We ran DFT-r2SCAN on CaCO₂(SO₄) [C2/c, #15] and found that its volume is 15.2 Å³/atom.

When the yttrium gallium iodide Y₃GaI₃ [P-31m, #162] is calculated with DFT-r2SCAN, the energy of formation is -1.17 eV/atom.

When the potassium nickel phosphide KNi₂P₂ [C2/m, #12] (spin-restricted) is calculated with r2SCAN+rVV10, the energy of formation is -0.58 eV/atom.

We ran r2SCAN+rVV10 on KLi₂WO₃F₃ [P3, #143] and found that its density is 4.03 g/cm³, its energy above competing phases is 70 meV/atom and its cohesive energy is 5.14 eV/atom.

We ran DFT-HSE06 on the sodium platinum sulfide Na₂Pt₃S₄ [Fmmm, #69] and found that its calculated band gap is 1.49 eV.

When the manganese technetium bromide MnTcBr₆ [R-3, #148] (double counting: following, kelvin: 600) is calculated with PBEsol+DMFT at 600 K, paramagnetic, the gap of the paramagnet by DMFT is 1.5 eV, the paramagnet's largest lasting local moment along one axis by DMFT is 4.8 μB and the largest instantaneous local moment along one axis by DMFT is 4.83 μB.

We ran HSEsol on the sodium tin telluride Na₂SnTe₂ [P-3m1, #164] and found that its energy of formation is -0.66 eV/atom.

When NaScGe2O6 (C2/c) is measured, the volume is 12.38 Å³/atom (293 K, diffraction). When NaScGe₂O₆ [R3, #146] is calculated with a learned potential, on a structure that the potential relaxed and DFT didn't, the volume by a learned potential, on a structure that it relaxed and DFT didn't is 10.36 Å³ per atom, the formation energy by a learned potential, on a structure that it relaxed and DFT didn't is -2.486 eV per atom and the energy above rivals by a learned potential, on a structure that it relaxed and DFT didn't is 95 meV per atom.